## MgZn2O3 (I-4m2), +2% biaxial strain in the (100) plane
r²SCAN+D3(BJ) results
calculated direct band gap: 1.822 eV
experiment: MgZn2O3 (alloy, P63mc): band gap = 3.99 eV (film, optical transmission)

## AuCu3-type Pt<sub>3</sub>Y
DFT-PBE results
enthalpy of formation: -0.98 eV per atom
experiment: formation enthalpy = -347.6 kJ/mol (direct synthesis calorimetry)

## AgAl<sub>5</sub>MoW (P4/mmm)
DFT-PBEsol results
calculated E<sub>gap</sub>: 0.00 eV

## AgPZn (F-43m)
DFT-PBEsol results
enthalpy of formation: 0.03 eV per atom

## scheelite-type NaO4I (I41/a)
DFT (r2SCAN) results
density ρ: 4.296 g/cm3
experiment: density = 4174 kg/m³ (tetragonal, 298 K)

## AlN<sub>2</sub>Y (P3m1), under biaxial strain of +1% in the (0001) plane
DFT-PBEsol results
compression modulus: 134 GPa

## B1 niobium carbide
DFT-PBEsol results
density ρ: 7.908 g/cm3
mean NN distance: 2.225 angstrom
a: 4.450 angstrom
mean nearest-neighbour (NN) distance of niobium for a coordination number of 6: 2.225 angstrom
experiment: density = 7.82 g/cm³ (cubic, theoretical (fully dense)), a = 4.46 Å (fcc, pyrolytic deposit)

## Cd<sub>4</sub>SeTe<sub>3</sub> (P-4m2)
DFT-PBEsol results
Voigt–Reuss–Hill shear modulus: 14.45 GPa
Young's modulus (Voigt–Reuss–Hill average): 39.08 GPa
C<sub>11</sub>: 68.33 GPa
C<sub>12</sub>: 26.72 GPa
C<sub>13</sub>: 38.18 GPa

## Cd<sub>3</sub>Se<sub>4</sub>Zn (P-43m)
Stillinger-Weber (force field) results
average volume per atom: 26.4 Å³/atom

## δ′-NbN (P63/mmc)
DFT (r2SCAN) results
phonon contribution to the basal-plane electrical resistivity at 300 K: 19.63 μΩ cm
phonon-limited resistivity along the c axis at 300 K: 15.67 μΩ cm
electron-phonon coupling constant λ: 0.184
electronic MFP λ<sub>e</sub> (T = 300 K): 15.44 nm
experiment: NbN (cubic, Fm-3m): resistivity = 58 μΩ cm; NbN (phase not stated): resistivity = 60 μΩ cm (300 K, prepared by powder nitridation), electron–phonon coupling constant = 0.95 (femtosecond pump-probe reflectivity)

## cubic strontium fluoride (Fm-3m), at 15 GPa
PET-OMAD-S (machine-learned potential) results
κ<sub>l</sub>,avg (300 K): 28.52 W/(m K)
directionally averaged lattice thermal conductivity at 300 K without isotope scattering: 28.66 W/(m K)
experiment: SrF2 (Fm-3m) at ambient pressure: thermal conductivity = 9.3 W/(m K) (300 K)

## cubic cesium germanium bromide (Pm-3m), in the unit cell of CsCdBr<sub>3</sub>
PBE+D3(BJ)+SOC results
remark: doubtful: the gap is so narrow that the bands may be inverted
direction-averaged hole mass m<sub>h</sub> (harmonic mean): 0.039 mₑ